Simulation summary

crystal; symmetry; method; V/N [Å³/atom]; experiment
Co5Pd3; Pm, #6; MEAM (force field); 12.6; -
cubic spinel V2AlO4; -; MACE-MPA-0 (machine-learned potential); 10.7; volume 9.82 Å³/atom (diffraction)
AlB4N5; Cm; LDA; 9.0; -
ZrCo6Ge6; P6/mmm; PBE; 13.3; volume 13.32 Å³/atom (diffraction)
NaAsSe2; R-3m, #166; r²SCAN; 23.0; NaAsSe2 (Pc): volume 25.47 Å³/atom (100 K, diffraction)
InGaAlAs3; Cm, #8; PBE; 25.5; -
RbSO2F (rubidium fluorosulfite); P21/m, #11; SevenNet-0 (machine-learned potential); 21.3; volume 19.46 Å³/atom (diffraction)
AgO4I; I-42m, #121; vdW-DF; 17.7; AgO4I (I41/a): volume 14.51 Å³/atom (diffraction)